hybrid DFT (HSE06) run on Rb2GeBr3Cl2I in P1, Cm order with 40% unlike pairs finished: reflectance at 589 nm = 13.89 %, refractive index at 589 nm = 2.180, extinction coefficient at 589 nm = 0.120, refractive index at 193 nm = 2.594, extinction coefficient at 193 nm = 0.942
DFT (r2SCAN) run on ordered YP0.8Sb0.2 in R-3m, (10-10) biaxial strain, ε = -3% finished: volume = 23.2 Å³ per atom
DFT (LDA) run on MnSnGe in I4mm, uudd state finished: net moment = 0.00 μB per atom
rev-vdW-DF2 run on ZrNbW in Imma, in the unit cell of ZrVW finished: calculated band gap = 0.00 eV
optB88-vdW run on PdPt3Se8 in R-3, (0001) biaxial strain, ε = +1.6% finished: density of states within about 0.4 eV of the Fermi level = 0.637 states/eV per atom
r2SCAN+SOC run on Ti4InN2S in P-6m2 finished: density of states within about 0.2 eV of the Fermi level = 0.531 states/eV per atom
r2SCAN-L run on Ba2Ca2ZnCu in Amm2 finished: density of states within about 0.2 eV of the Fermi level = 1.002 states/eV per atom
DFT (LDA) run on wurtzite-stannite copper cadmium germanium sulfide, uniaxial strain ∥ [001]: +1.6% finished: calculated band gap = 0.34 eV [measured: unstrained Cu2CdGeS4 (orthorhombic, Pmn21): band gap = 2.05 eV]
PBEsol+SOC run on CdTiO3 in I4/mcm finished: calculated smallest direct gap = 1.724 eV [measured: CdTiO3 (Pnma): band gap = 2.8 eV (powder, diffuse reflectance)]
vdW-DF run on Hf2Ti2Cr3N7 in R3m finished: net moment = 0.43 μB per atom
AM05 run on ordered YSc0.5Al0.5N2 in I-4m2 finished: hole mass (harmonic mean over directions) = 0.368 m_e, median energy of the optical transitions = 4.184 eV
DFT (r2SCAN) run on Co3CuO in Pm-3m (remark: without LO-TO splitting) finished: top optical phonon = 586 cm⁻¹
DFT (r2SCAN) run on Sr3HfTiO7 in I4mm finished: lattice constant a = 4.018 Å, lattice constant c = 20.58 Å, density = 6.011 g/cm³, mean distance to the nearest neighbour = 2.133 Å
OFR2 run on VPd3 in P6_3/mmc (remark: doubtful: it includes the strain energy of another functional's geometry) finished: energy of formation = -0.27 eV per atom
DFT-PBEsol run on Fe7Pt2Pd5 in P4/mmm finished: density of states within about 0.4 eV of the Fermi level = 0.739 states/eV per atom, spin polarisation near the Fermi level = -52.09 %, largest spin moment on one atom = 2.888 μB
TASK run on K2NiF4-type dicalcium germanate, (100) biaxial strain, ε = +1.5% finished: mean electron mass = 0.48 electron masses
DFT (r2SCAN) run on Co2CuPtTi2Si6 in Pm, on the lattice of Co2CuPtNi2Si6 finished: mean distance to the nearest neighbour = 2.287 Å, mean distance from the Ti site to its 8 nearest neighbours = 2.624 Å
DFT (r2SCAN) run on LiAu4 in Immm finished: density of states within about 0.2 eV of the Fermi level = 0.271 states/eV per atom
DFT-PBEsol run on LiTaO3 in R-3c (remark: doubtful) finished: mean electron mass = 0.62 electron masses
r2SCAN+D3(BJ) run on ZrV2SnSe8 in P-3m1, opposite spins on successive (0001) layers finished: net moment = 0.00 μB per atom
DFT (r2SCAN) run on Zr2TiPd2Ni2As4 in Pm, biaxially strained by +3% in the (001) plane, cell otherwise fixed finished: reflectance at 589 nm = 51.10 %, refractive index at 589 nm = 3.419, extinction coefficient at 589 nm = 2.905, refractive index at 193 nm = 1.780, extinction coefficient at 193 nm = 2.019
hybrid DFT (HSE06) run on Ir7Ni5 in Pmm2, in the unit cell of Co7Ni5 finished: density of states within about 0.4 eV of the Fermi level = 0.732 states/eV per atom
DFT (r2SCAN) run on Ba4Hf3Te10 in I4/mmm finished: density of states within about 0.4 eV of the Fermi level = 0.149 states/eV per atom
hybrid DFT (HSE06) run on ordered In1.5Al0.5NSb in Cm finished: density of states within about 0.2 eV of the Fermi level = 0.313 states/eV per atom